Calculations on Ag$_3$Hg$_2$ intermetallic (R$\bar{3}$m, rhombohedral) (spin-restricted) with DFT (r2SCAN) yield a mean atomic volume of 20 Å³/atom.

With the learned potential PET-MAD, at its own relaxed structure and not DFT's, we obtain for yttrium scandium oxide (Y$_3$ScO$_6$) (Cmc2$_1$, orthorhombic) a MLIP-optimized volume of 13.50 Å³/atom, a MLFF formation energy at the MLFF-optimized geometry of -3.830 eV/atom and an energy relative to competing phases after MLIP-only relaxation of 69 meV per atom.

With r²SCANh, we obtain for chromium molybdenum nitride (Cr$_2$Mo$_2$N$_5$) (I4/mmm, tetragonal) a mean atomic volume of 10 Å³/atom.

Calculations on manganese(II) titanate (MnTiO$_3$) (R3c, rhombohedral) with PBE+U yield a largest site-resolved magnetic moment of 4.20 Bohr magnetons, a μ_0M_s of 0.00 T and an energy change from FM to the most stable non-FM ordering of -17 meV per magnetic atom. Experiment gives it an ordered moment of 3.9 μB (for Mn, 2 K, neutron diffraction).

Calculations on Tl$_2$GeTe$_5$ (I4/mcm, tetragonal) (spin-restricted) with r²SCAN+rVV10 yield a formation energy from the elements of -0.2 eV/atom.

With DFT (r2SCAN), we obtain for zinc beryllium nitride (ZnBe$_2$N$_2$) (I$\bar{4}$m2, tetragonal) a magnetization M of 0.0 Bohr magnetons per atom.

With r²SCAN+rVV10, we obtain for PtC$_6$Te$_2$ (P$\bar{3}$m1, trigonal) a density of 5.86 g/cc, an energy of cohesion of 6.46 eV/atom and a DOS(E$_F$) of 0.004 per eV per atom.

With DFT (r2SCAN), we obtain for LaEuO$_2$S (P3m1, trigonal) a mean atomic volume of 19 Å³/atom.

With r²SCAN+rVV10, we obtain for heazlewoodite-type trinickel diselenide a formation energy from the elements of -0.3 eV/atom. Experiment gives it a formation enthalpy of -179.5 kJ/mol (298.15 K, direct reaction calorimetry).

With DFT (r2SCAN), we obtain for sodium thallium sulfide (Na$_3$Tl$_5$S$_8$) (P422, tetragonal) a formation energy from the elements of -0.6 eV/atom.

Calculations on BaSrZnWO$_6$ (F$\bar{4}$3m, cubic) with DFT (r2SCAN) yield an ion-clamped dielectric constant (r²SCAN) of 4.47.

Calculations on YbAs$_2$O$_4$Cl (Pnc2, orthorhombic) (U: 5, valence: 3) with r²SCAN+U, with Yb³⁺ and U = 5 eV yield an uppermost filled 4f level position calculated with r2SCAN + Hubbard U of -4.5 eV and a lowest empty 4f level in r2SCAN+U of 1.6 eV.

With DFT (r2SCAN), we obtain for ZnSeO$_4$·H$_2$O (C2/c, monoclinic) a formation energy from the elements of -1.1 eV/atom. Experimentally, ZnSeO4·H2O (C2/c) has a formation enthalpy of -983.07 kJ/mol for ZnSeO4(H2O) (298.15 K, solution calorimetry).

With r²SCAN+rVV10, we obtain for ArAs$_2$ (P$\bar{3}$m1, trigonal) a mean atomic volume of 30 Å³/atom.

Calculations on indium triphosphide (InP$_3$) (R$\bar{3}$m, rhombohedral) with r²SCAN+rVV10 yield a density of 4.30 g/cc, a decomposition energy ΔE$_d$ (compound minus competing phases) of 24 meV per atom, an energy of cohesion of 3.47 eV/atom and a DOS(E$_F$) of 0.10 per eV per atom.

With r²SCAN+rVV10 with independent particles and G0W0's gap, at 589 nm, we obtain for lithium gallium sulfide (LiGaS$_2$) (Pna2$_1$, orthorhombic) (gap: G0W0, wavelength: 589, thickness: 500) a refractive index at 589 nm (for photon energies below the direct gap) of 2.15 and an optical birefringence at λ = 589 nm (provided ħω is below the direct bandgap) of 0.016.